{"compound": "Ni2SiAl", "space_group": "P4/mmm", "method": "DFT (r2SCAN)", "calculated band-gap energy [eV]": 0.00}
{"compound": "CsCl-type MoTa", "method": "DFT (r2SCAN)", "remark": "without LO-TO splitting", "top zone-centre optical mode [cm⁻¹]": 226}
{"compound": "Hg2SeTe", "space_group": "P3m1", "method": "DFT (PBE)", "remark": "without LO-TO splitting", "top zone-centre optical mode [cm⁻¹]": 148}
{"compound": "ClPZr", "space_group": "P-4m2", "system": "at 1 GPa", "method": "vdW-DF-cx", "harmonic average of the effective mass of holes over crystal directions [m₀]": 0.991}
{"compound": "GaInP2", "space_group": "P3m1", "method": "DFT (PBEsol)", "remark": "without LO-TO splitting", "top zone-centre optical mode [cm⁻¹]": 352, "expt.": "GaInP2 (alloy, F-43m): highest zone-centre phonon = 372 cm⁻¹ (infrared transmission)"}
{"compound": "GaB2N2Sb", "space_group": "P3m1", "method": "DFT (PBE)", "mean density of states in a window of roughly ±0.2 eV centred on EF [states/eV per atom]": 0.161}
{"compound": "Al2CoNi", "space_group": "P2_1", "system": "at 3 GPa", "method": "DFT (PBEsol)", "calculated band-gap energy [eV]": 0.00}
{"compound": "beta-N4Sn3", "method": "DFT (r2SCAN)", "average electron effective mass [m₀]": 0.11}